C$_{4}$H$_{20}$Cl$_{6}$Ir$_{2}$O$_{6}$ (P-1), pressurized to 4 GPa / HSE06+D3 / volume 9.5 Å³ per atom
CuCr5Se8 (F-43m) / PET-OMat-S (machine-learned potential) / volume 20.8 Å³ per atom
BiHf$_{5}$N$_{4}$ (C2/m) / r²SCAN / volume 15.9 Å³ per atom
AuCu$_{2}$GaTe$_{4}$ (Amm2) / r²SCAN / volume 27.3 Å³ per atom
HfZrCu$_{2}$Ga$_{2}$ (P-6m2), uniaxial [0001] strain of -0.5% / MACE-MPA-0 (machine-learned potential) / volume 16.3 Å³ per atom
Ga6Al2Se5S3 (P3m1), at 4 GPa / rev-vdW-DF2 / volume 21.6 Å³ per atom
Sn6SSeTe4 (Cm) / PET-MAD-S 1.6 (machine-learned potential) / volume 31.0 Å³ per atom
C6H2B2Cl2O4 (P-1), at 4 GPa / r2SCAN+D3(BJ) / volume 10.6 Å³ per atom; vs observed: C6H2B2Cl2O4 (P-1) at ambient pressure: volume 13.04 Å³/atom (100 K, diffraction)
KPrO$_{2}$ (R-3m) / PBEsol / volume 17.1 Å³ per atom; vs observed: volume 17.83 Å³/atom (diffraction)
Fe4O5 (I4/m) / PBEsol / volume 11.1 Å³ per atom; vs observed: Fe4O5 (Cmcm): volume 9.94 Å³/atom (diffraction)
cubic AlBiO$_{3}$ / SCAN / volume 10.5 Å³ per atom
TlCu$_{3}$Se$_{2}$ (C2/m) / MACE-MPA-0 (machine-learned potential) / volume 20.4 Å³ per atom
NaLiNb$_{2}$Te$_{4}$ (P-3m1) / PBEsol / volume 23.4 Å³ per atom
Mg$_{2}$YSbO$_{6}$ (R3) / PET-MAD-S 1.6 (machine-learned potential) / volume 11.7 Å³ per atom
Ti$_{2}$Nb$_{2}$C$_{3}$ (C2/m) / PET-MAD-S 1.6 (machine-learned potential) / volume 12.0 Å³ per atom
Ge$_{3}$Si$_{4}$C$_{5}$ (P3m1) / MACE-MPA-0 (machine-learned potential) / volume 12.6 Å³ per atom
Cd$_{3}$ZnSSe$_{3}$ (P3m1), uniaxial [1-100] strain of +1.5% / HSE06 / volume 26.8 Å³ per atom
Mg$_{2}$AsBiO$_{6}$ (R3) / HSEsol / volume 11.1 Å³ per atom
ZrB12 (Fm-3m) / PBEsol+SOC / volume 7.7 Å³ per atom; vs observed: volume 7.81 Å³/atom (140 K, diffraction)
NbPdTe$_{4}$ (Cm) / rev-vdW-DF2 / volume 25.8 Å³ per atom
YFeIn (C2/m), pressurized to 6 GPa / MACE-MPA-0 (machine-learned potential) / volume 20.1 Å³ per atom
In$_{6}$PBi$_{2}$Sb$_{3}$ (Cm) / vdW-DF-cx / volume 34.9 Å³ per atom
NbWRuNi$_{5}$ (Pmm2), ε$_{biax}$ = -3% in the (001) plane / PBEsol / volume 11.9 Å³ per atom
SiGe (P-3m1) / PBEsol / volume 21.2 Å³ per atom